DFT results

Cs2TlNbTe4 in I-42d | DFT-HSE06 | calculated Eg (direct) 2.28 eV | calculated electronic band gap Eg with SOC included 2.13 eV
tetragonal ZnAuCuPd in P4/nmm | DFT-r2SCAN | cell volume per atom 14.2 Å³ per atom
hexagonal HgTlKF6 in P-6 | DFT-HSE06 | calculated Eg (direct) 3.65 eV
K3RuO3 in Cmcm | DFT-r2SCAN | E_f -1.36 eV per atom
trigonal Mg3SbAs in P3m1 | DFT-r2SCAN | D_calc 3.78 g/cm^3 | signed distance to the hull of all other phases (positive above) 50 meV/atom | cohesion energy 2.72 eV per atom
cubic FeAgRb2F6 in Fm-3m | r²SCAN+U | D_calc 4.58 g/cm^3 | signed distance to the hull of all other phases (positive above) -16 meV/atom
Y12Co7 in Im-3 | DFT-r2SCAN | largest site-resolved magnetic moment 1.88 μB | Js 0.03 T | spin polarization ratio at the Fermi energy (absolute value) 42 % | energy change from FM to the most stable non-FM ordering 9 meV per magnetic atom
hexagonal IrTh2Si3 in P6/mmm | DFT-r2SCAN | cell volume per atom 20.7 Å³ per atom
trigonal Nb2Mg5Se4Cl8 in P-3m1 | r²SCAN+rVV10 | E_f -1.78 eV per atom
monoclinic Rh3Sb4 in C2/m | DFT-PBE | D_calc 8.99 g/cm^3 | signed distance to the hull of all other phases (positive above) 44 meV/atom | cohesion energy 4.41 eV per atom | electronic density of states at the Fermi level N(EF) 0.46 per eV per atom
LiLuOF2 in Cmcm | DFT-r2SCAN | E_f -3.69 eV per atom
Co3Pd in Pm-3m | DFT-r2SCAN | cell volume per atom 12.0 Å³ per atom
tetragonal TaTi4Si3 in I4/mcm | DFT-PBE | cell volume per atom 15.6 Å³ per atom
monoclinic AuAgF8 in C2/m | DFT-PBE | D_calc 4.71 g/cm^3 | signed distance to the hull of all other phases (positive above) 16 meV/atom | cohesion energy 2.38 eV per atom
tetragonal Sn2ZnLa in P4/nmm | DFT-r2SCAN | E_f -0.55 eV per atom
delafossite-type copper tantalum nitride | r²SCANh | cell volume per atom 12.3 Å³ per atom; vs lab value: volume = 12.38 Å³/atom (293 K, diffraction)
Tl2Ca2O5 in Cmcm, no spin | DFT-r2SCAN | E_f -1.87 eV per atom
trigonal Cr2Ag7F9 in P-3 | DFT-r2SCAN | largest site-resolved magnetic moment 2.33 μB | Js 0.00 T | spin polarization ratio at the Fermi energy (absolute value) 0.0 % | energy change from FM to the most stable non-FM ordering -25 meV per magnetic atom
monoclinic sodium zinc orthosilicate in Pc | DFT-PBE | cell volume per atom 13.0 Å³ per atom; vs lab value: volume = 12.51 Å³/atom (diffraction)
Pd5Au2Tl in P4/mmm | DFT-r2SCAN | cell volume per atom 16.4 Å³ per atom
monoclinic lithium manganese arsenate in Pc | r²SCAN+U | largest site-resolved magnetic moment 4.11 μB | Js 0.00 T | energy change from FM to the most stable non-FM ordering -3 meV per magnetic atom
cubic AlCuMn2 in Fm-3m | DFT-r2SCAN | cell volume per atom 13.6 Å³ per atom
tetragonal La5SbSe4 in I4/mmm, element: F | DFT-PBE | average F binding energy at interstitial sites 4.76 eV per atom | volume expansion upon F insertion 8.6 % | incorporated F content x (atoms/f.u.) 4 | energy above the convex hull of competing phases when fully loaded with fluorine 74 meV/atom | average binding energy of inserted F 4.76 eV
tetragonal TiLaLiO4 in I-4 | DFT-r2SCAN | D_calc 4.60 g/cm^3 | signed distance to the hull of all other phases (positive above) 116 meV/atom | cohesion energy 6.30 eV per atom
tetragonal NbIn2KS4 in I-42m | G0W0 with the Bethe-Salpeter equation (from r²SCAN) | lowest direct excitonic transition energy from G₀W₀ and the Bethe–Salpeter equation 2.65 eV | calculated excitonic binding energy entering the optical bandgap 0.31 eV
rhombohedral KZn2BO3Cl2 in R32 | DFT-r2SCAN | calculated Eg (direct) 4.76 eV
monoclinic BeCsAs in C2/m | HSEsol | calculated Eg (direct) 2.35 eV | D_calc 4.28 g/cm^3 | signed distance to the hull of all other phases (positive above) -109 meV/atom
tetragonal SnHgLi2Se4 in I-42m | r²SCAN+rVV10 | D_calc 5.23 g/cm^3 | signed distance to the hull of all other phases (positive above) -12 meV/atom | cohesion energy 3.07 eV per atom; vs lab value: SnHgLi2Se4 (Pmn21): density = 5.219 g/cm³ (single crystal, calculated from X-ray cell)
monoclinic Au2Cr in C2/m | DFT-r2SCAN | D_calc 14.75 g/cm^3 | cohesion energy 3.55 eV per atom | electronic density of states at the Fermi level N(EF) 0.37 per eV per atom
ferroelectric lithium metatantalate in R3c | DFT-r2SCAN | shear modulus 92.8 GPa | Young's modulus 226 GPa; vs lab value: shear modulus = 92.02 GPa (trigonal, 298 K, Hill average of single-crystal elastic constants), Young's modulus = 200 GPa (approximate value)
tetragonal Fe2ScB2 in I4/mmm, no spin | DFT-r2SCAN | D_calc 5.82 g/cm^3 | cohesion energy 5.44 eV per atom | electronic density of states at the Fermi level N(EF) 1.06 per eV per atom
La4Eu3Rh4Te5 in R-3m | DFT-PBE | cell volume per atom 29.9 Å³ per atom